Calculated properties

Hf3ZrN in Pm-3m | BEEF-vdW | atomic volume 18.4 A^3/atom
RhCu$_{2}$In in No. 123 | HSE06 | computed electronic band gap 0.00 eV
ScFeGa5 in P4/mmm | HISS | electronic density of states near the Fermi level (within about 0.2 eV) 0.296 states/eV per atom
Ga$_{4}$C$_{3}$ in No. 166, +1.6% (0001) biaxial strain, out-of-plane dimension fixed | r2SCAN (remark: without LO-TO splitting) | top zone-centre optical mode 675 cm⁻¹
Rb2Mg2AsBi in P4mm | PET-OMat-S (machine-learned potential) (remark: doubtful) | lattice thermal conductivity (κ$_{xx}$ + κ$_{yy}$ + κ$_{zz}$)/3 at 300 K 1.354 W/(m K) | in-plane (⊥ c) lattice thermal conductivity at 300 K 1.743 W/(m K) | κ$_{ph}$ ∥ c at 300 K 0.577 W/(m K) | isotropic average of the lattice thermal conductivity tensor at 300 K in the absence of isotopic disorder 1.365 W/(m K)
La$_{3}$P$_{2}$Te in No. 71 | HSE06 | electronic density of states near the Fermi level (within about 0.4 eV) 0.285 states/eV per atom
α-cristobalite SiO$_{2}$ in No. 92, +1% isotropic strain within the (001) plane | GW (G₀W₀@HSE06) | computed electronic band gap 9.10 eV [experiment: unstrained SiO2 (phase not stated): band gap = 9.0 eV (indirect)]
SrAg2S2 in I41/amd, +2% uniaxial strain along [110] | HSE06 | atomic volume 24.5 A^3/atom
SrFe$_{2}$Sb$_{2}$ in No. 164 | HSE06 (remark: doubtful: it relaxed to a cell whose proportions differ from the given one's by over 8%) | formation energy from the elements -0.34 eV/atom
SrPbO$_{3}$ in No. 140 | r²SCAN50 | computed electronic band gap 3.72 eV [experiment: SrPbO3 (Pnma): band gap = 1.76 eV (optical)]
Co$_{4}$P$_{4}$SeS$_{3}$ in No. 146 | HSE06 | computed smallest valence-to-conduction band gap at the same k-point 2.334 eV
ScIn$_{2}$N$_{3}$ in No. 164 | SevenNet-0 (machine-learned potential) | K$_{0}$ 161 GPa